Computed values

Ga2La in P6/mmm by PBE => enthalpy of formation -0.71 eV/atom; vs expt.: formation enthalpy -207 kJ/mol, or -0.7151 eV/atom (298.15 K, liquid gallium solution calorimetry)